cubic cesium cadmium chloride (Pm-3m, No. 221) by MS2 -> formation energy -1.6 eV/atom; vs lab value: CsCdCl3 (6-layer polytype, P63/mmc): formation enthalpy = -873 kJ/mol (powder, 298.1 K, solution calorimetry)
BaFe2PbO6 (P4/mmm), -1.6% biaxial strain in the (001) plane by DFT-PBEsol (remark: doubtful) -> energy relative to the unstrained cell 5.591 meV/atom
MoW2S9 (Cmmm) by PET-MAD-S 1.6 (machine-learned potential) -> lowest optical phonon at the zone centre (negative if imaginary) -118.4 cm⁻¹
trigonal Ga4In4SSe7 (P3m1, No. 156), under 4 GPa by PBE+D3(BJ) -> change in volume -9.259 %
cubic potassium telluride (Fm-3m, No. 225) by GW (G0W0@PBE) -> calculated band gap 4.0 eV
hexagonal ScGaLu2O6 (P-6m2, No. 187), uniaxial ε_[1-100] = +4.5%, ε⊥ = 0 by DFT (LDA) -> calculated smallest direct gap 2.832 eV
trigonal strontium cerate (P3m1, No. 156), (0001) in-plane biaxial strain of +0.8% by DFT-PBE -> strain normal to the (0001) plane -0.846 %
stannite copper cadmium tin selenide by DFT-HSE06 -> calculated smallest direct gap 0.598 eV; vs lab value: band gap = 0.89 eV (tetragonal)
hexagonal AlGaInP3 (P6_3mc, No. 186) by PET-OMat-S (machine-learned potential) -> formation energy -0.4 eV/atom
monoclinic Fe2ZnMgF10 (C2, No. 5) by DFT-r2SCAN (remark: not the ground state) -> volume 12 Å³/atom
HfMoC2 (R-3m) by PET-OMat-S (machine-learned potential) -> volume 11 Å³/atom
t-hafnium oxide by AM05 (remark: doubtful: the result may have an error that comes from the set-up or the analysis) -> mean electron effective mass 0.80 m_e
trigonal Al2Ga3InN6 (P3m1, No. 156), (0001)-plane biaxial strain: +2.4%, cell clamped out of plane by PET-MAD-S 1.6 (machine-learned potential) -> energy relative to the unstrained cell 17.91 meV/atom, mean in-plane stress, positive in tension 9.745 GPa
tetragonal Pd2PtFe3 (P4/mmm, No. 123) by LDA (VWN) -> net magnetic moment 1.6 μB/atom
monoclinic WMoTe4 (C2/m, No. 12), uniaxial [010] strain of -0.5% by rVV10 -> lattice constant a 29.18 Å, lattice constant b 3.580 Å, lattice constant c 6.242 Å, density 8.241 g/cm³, mean distance to the nearest neighbour 2.764 Å, shortest distance from Mo to its first shell of neighbours 2.762 Å
cubic Pb4C3Ge (P-43m, No. 215) by DFT-PBE -> formation energy 1.3 eV/atom